{"compound": "orthorhombic Cu₂InSbS₄", "space_group": "Cmc2₁", "method": "hybrid DFT (HSE06)", "calculated smallest valence-to-conduction band separation at the same k-point [eV]": 1.18}
{"compound": "monoclinic AgAuSiSe₃", "space_group": "Cc", "method": "DFT (r2SCAN)", "volume per atom [A^3/atom]": 25.0}
{"compound": "cubic sodium bismuth telluride (NaBiTe₂)", "space_group": "Fd-3m", "system": "temperature: 300", "method": "r²SCAN+rVV10", "phonon thermal conductivity along the c axis at 300 K from r2SCAN Boltzmann transport calculations [W/(m·K)]": 1.19, "expt.": "NaBiTe2 (alloy, Fm-3m): thermal conductivity 0.64 W/(m K) (300 K)"}
{"compound": "monoclinic scandium gallium oxide (ScGa₃O₅)", "space_group": "C2/m", "method": "hybrid DFT (HSE06)", "volume per atom [A^3/atom]": 13.4}
{"compound": "orthorhombic lanthanum aluminum nitride (LaAlN₂)", "space_group": "Pna2₁", "method": "DFT (r2SCAN)", "static dielectric constant ε0": 19.2}
{"compound": "monoclinic copper beryllium fluoride (CuBeF₄)", "space_group": "P2₁/c", "method": "r²SCAN+U+rVV10", "ρ_calc [g/cm3]": 3.71}
{"compound": "orthorhombic SrSi₂O₅", "space_group": "Pnma", "method": "r²SCAN, of the electrons alone, at long wavelengths", "birefringence": 0.021, "index of refraction": 1.616}
{"compound": "(NO)(BF3)(B2F7)", "space_group": "P1", "method": "r²SCAN+rVV10", "magnetization M [μB/atom]": 0.00}